First-principles data

* D023 ZrAl₃, Pb substituting for Al (site 1 of 3), substitution level 1/30: r2SCAN meta-GGA DOS within ~0.4 eV of EF 0.258 states/eV per atom
* Cu: SCAN DOS within ~0.2 eV of EF 0.278 states/eV per atom, mean Fermi velocity ⟨vF⟩ 11.54 10⁵ m/s
* Ni₂H(112̄0) surface [R3̄m], film thickness 6.4 Å: DFT-LDA theoretical bandgap 0.00 eV
* NiSnAs2 [R3m], (11-20) surface, 8.0 Å film: GGA-PBE surface energy per unit area 0.26 J m⁻²
* ZrSSe [P3m1], 2D sheet, 5-layer slab: DFT-LDA (remark: doubtful) EA 5.72 eV
* monoclinic InGaO3 [C2/m], (100) surface, 6.3 Å film: HSE06@PBE (remark: doubtful: differences from other cells or methods may come from unequal k-meshes, smearings or other settings) theoretical lowest direct bandgap 3.577 eV [measured: bulk InGaO3 (β-Ga2O3 type, C2/m): band gap = 3.3 eV (approximate)]
* GaAlB2N4 [Cm], In substituting for Ga, 1 in 4: GGA-PBEsol substitution energy 3.04 eV
* TiPtGe₂ [Pmc2₁]: GGA-PBE DOS within ~0.2 eV of EF 0.599 states/eV per atom
* Ti₂NbN₃ [Immm]: GGA-PBE DOS within ~0.4 eV of EF 0.443 states/eV per atom
* Sn₂SbBr(112̄0) surface [P6̄m2], film thickness 8.5 Å: PET-OMAD-S (machine-learned potential) surface energy per unit area 0.38 J m⁻²
* RuIrZnSn(110) surface [P4mm], film thickness 4.4 Å: GGA-PBE theoretical bandgap 0.00 eV
* zinc-blende InP [F-43m], (110) surface, 6.3 Å film: PBE+D3 valence band maximum below the vacuum level 5.22 eV [measured: ionisation energy = 5.69 eV ((110) face, photoelectric threshold)]
* InGaSeTe [R3m], Br substituting for Se, doped with 14.3% bromine: PBE+D3(BJ) (remark: doubtful) cell parameter along the c axis 24.73 Å
* beta-GaS [P63/mmc], sheet, 4 layers: rev-vdW-DF2 valence band maximum below the vacuum level 5.91 eV [measured: GaS (P63/mmc): ionisation energy = 6.5 eV]
* LiSbTe₂(112̄0) surface [P3̄m1], film thickness 4.3 Å: PET-MAD-S 1.6 (machine-learned potential) surface energy per unit area 0.24 J m⁻²
* Hf₃ZrSn₄S₁₆ [P2/m]: PET-MAD-S 1.6+D3(BJ) (machine-learned potential) B0 45 GPa
* LiNbO3-type LiTaO₃(112̄0) surface, film thickness 5.1 Å: PBE0@PBE valence band maximum below the vacuum level 7.91 eV
* LiCrRu₂ [Fm3̄m]: GGA-PBE DOS within ~0.4 eV of EF 0.805 states/eV per atom
* α-ZrSi(100) surface, film thickness 6.9 Å: r2SCAN meta-GGA E_vac − EF 2.60 eV
* Mg3SeTe2 [P63mc]: HSE06@PBE theoretical lowest direct bandgap 2.635 eV
* WRuO4 [Cmmm]: GGA-PBEsol ΔHf -1.62 eV per atom
* SnSi₄C₂Ge₃ [Cm], neutral interstitial Ge, pure-element reservoirs, 30-atom supercell: r2SCAN meta-GGA ΔEf 2.40 eV
* Cd₃Hg₃Se₂STe₃ [Cm]: PET-OMat-S (machine-learned potential) ΔHf -0.32 eV per atom
* ordered Mg₀.₂Cd₀.₈O [C2/m], In substituting for Cd (site 2 of 2), substitution level 1/12: GGA-PBEsol substitution energy -0.86 eV